{"formula": "KAu₂PSe₄", "sg": "I222", "case": "at 6 GPa", "xc": "DFT (r2SCAN)", "theoretical smallest direct gap [eV]": 0.146}
{"formula": "TiNbRh₄Al₂", "sg": "Pmm2", "case": "on the lattice of TiNbCo4Al2", "xc": "DFT (r2SCAN)", "theoretical band gap [eV]": 0.0}
{"formula": "Na3MnH6", "sg": "R-3", "case": "-2.4% biaxial strain in the (11-20) plane", "xc": "DFT (LDA)", "magnetic moment per atom [μB per atom]": 0.2}
{"formula": "Pd₂Cu₃In", "sg": "P6̄2m", "xc": "DFT (PBEsol)", "elastic stiffness coefficient c33 [GPa]": 253.6, "elastic stiffness coefficient c44 [GPa]": 44.37, "ħω_p (directional average) [eV]": 7.061, "ω_p (basal plane) [eV]": 6.928, "ω_p ∥ c [eV]": 7.319, "⟨ρλ⟩ (orientational average) [10⁻¹⁶ Ω m²]": 8.545}
{"formula": "ordered Zr₀.₅Ti₀.₅As", "sg": "P6̄m2", "xc": "DFT (r2SCAN)", "formation energy per atom [eV atom⁻¹]": -1.2}
{"formula": "Si5C", "sg": "P3m1", "case": "at 6 GPa", "xc": "GFN1-xTB (tight binding)", "remark": "without LO-TO splitting", "highest optical phonon frequency at Γ [cm⁻¹]": 671}
{"formula": "Ti₂V₂CN₃", "sg": "Imm2", "xc": "hybrid DFT (HSE06)", "electronic DOS in a window of about ±0.2 eV centered on the Fermi energy [states/eV per atom]": 0.426}
{"formula": "TiCoGe", "sg": "P6₃/mmc", "xc": "DFT (LDA)", "remark": "without LO-TO splitting", "highest optical phonon frequency at Γ [cm⁻¹]": 355}
{"formula": "LuZnPO", "sg": "R3̄m", "case": "-1.6% uniaxial strain along [1-100]", "xc": "DFT (r2SCAN)", "remark": "doubtful", "total (electronic + ionic) dielectric constant": 18}
{"formula": "Pb₄HgS₃Se₂", "sg": "I4mm", "xc": "DFT (PBEsol)", "formation energy per atom [eV atom⁻¹]": -0.4}
{"formula": "InGa₃PBi₃", "sg": "Amm2", "xc": "DFT (LDA)", "electronic DOS in a window of about ±0.2 eV centered on the Fermi energy [states/eV per atom]": 0.220}
{"formula": "Hf3Zn", "sg": "Pm-3m", "xc": "SG4", "formation energy per atom [eV atom⁻¹]": -0.1}
{"formula": "Sc4TiVPd6", "sg": "C2/m", "xc": "DFT (r2SCAN)", "remark": "doubtful; without LO-TO splitting", "highest optical phonon frequency at Γ [cm⁻¹]": 248}
{"formula": "CaRhSn3", "sg": "I4mm", "xc": "PET-OMAD-S (machine-learned potential)", "Hill shear modulus [GPa]": 7.41, "Hill-averaged Young's modulus [GPa]": 21.47, "elastic stiffness coefficient c11 [GPa]": 72.90, "elastic stiffness coefficient c12 [GPa]": 61.97, "elastic stiffness coefficient c13 [GPa]": 67.27, "elastic stiffness coefficient c33 [GPa]": 91.00}
{"formula": "RhAl (rhodium aluminide)", "sg": "P2₁3", "xc": "r2SCAN+SOC", "atomic volume [Å³/atom]": 14}
{"formula": "Al₂B₂SbAs₃", "sg": "Cm", "xc": "DFT (r2SCAN)", "formation energy per atom [eV atom⁻¹]": 0.0}
{"formula": "ZnPt₂In", "sg": "Pmm2", "case": "+0.5% biaxial strain in the (010) plane", "xc": "hybrid DFT (HSE06)", "theoretical band gap [eV]": 0.0}
{"formula": "LiTaRuSn", "sg": "F4̄3m", "xc": "DFT (r2SCAN)", "atomic volume [Å³/atom]": 16}
{"formula": "ordered Mg₀.₆Zn₀.₄O", "sg": "R3̄m", "case": "-1.6% biaxial strain in the (0001) plane", "xc": "DFT (PBEsol)", "atomic volume [Å³/atom]": 9}
{"formula": "Sc₂GeSi₂", "sg": "P4/mbm", "xc": "r2SCAN+rVV10", "formation energy per atom [eV atom⁻¹]": -0.6}
{"formula": "Y₃TaS₇", "sg": "Cmcm", "xc": "MACE-MPA-0 (machine-learned potential)", "remark": "without LO-TO splitting", "highest optical phonon frequency at Γ [cm⁻¹]": 422}
{"formula": "Ga₄AlPN₃Sb", "sg": "Cm", "xc": "DFT (PBEsol)", "maximum zone-centre vibrational frequency of the computational cell [cm⁻¹]": 610.7}
{"formula": "NbWPt2", "sg": "Pmmm", "xc": "DFT (PBEsol)", "atomic volume [Å³/atom]": 15}
{"formula": "Ba₃PtAu₂P₃", "sg": "R32", "xc": "SCAN+rVV10", "electronic DOS in a window of about ±0.2 eV centered on the Fermi energy [states/eV per atom]": 0.154}
{"formula": "wurtzite cadmium sulfide", "sg": "P6₃mc", "case": "+1% uniaxial strain along [0001]", "lab value": "unstrained CdS (P63mc): static permittivity = 9.53 (compressional-mode transducer orientation)", "xc": "DFT (r2SCAN)", "total (electronic + ionic) dielectric constant": 9}
{"formula": "Ir₂NiCuAl₄", "sg": "Cmmm", "xc": "MACE-MPA-0 (machine-learned potential)", "atomic volume [Å³/atom]": 13}
{"formula": "PbSn2S3", "sg": "Immm", "xc": "DFT (PBEsol)", "remark": "without LO-TO splitting", "highest optical phonon frequency at Γ [cm⁻¹]": 206}
{"formula": "MgIrAgAl", "sg": "F4̄3m", "case": "on the lattice of MgIrRhAl", "xc": "rev-vdW-DF2", "electronic DOS in a window of about ±0.2 eV centered on the Fermi energy [states/eV per atom]": 0.327, "⟨v_F⟩ [10⁵ m/s]": 8.884}
{"formula": "Mg₂ZrIn", "sg": "P4/mmm", "xc": "hybrid DFT (HSE06)", "elastic stiffness coefficient c13 [GPa]": 38.58, "elastic stiffness coefficient c33 [GPa]": 117.2, "elastic stiffness coefficient c44 [GPa]": 59.38, "Poisson's ratio (Hill)": 0.220, "longitudinal wave speed c_L in a polycrystal [km/s]": 5.231, "S-wave velocity of the polycrystalline material [km/s]": 3.134}
{"formula": "B2 MnPd", "sg": "Pm3̄m", "lab value": "volume = 15.63 Å³/atom (diffraction)", "xc": "DFT (r2SCAN)", "remark": "not the ground state", "atomic volume [Å³/atom]": 15}
{"formula": "hexagonal close-packed titanium", "xc": "optB86b-vdW", "ρλ perpendicular to the c-axis [10⁻¹⁶ Ω m²]": 12.69, "ρλ product along [001] [10⁻¹⁶ Ω m²]": 9.876}
{"formula": "BaRuIrGe₂", "sg": "I4̄m2", "xc": "DFT (PBEsol)", "K_0 [GPa]": 81}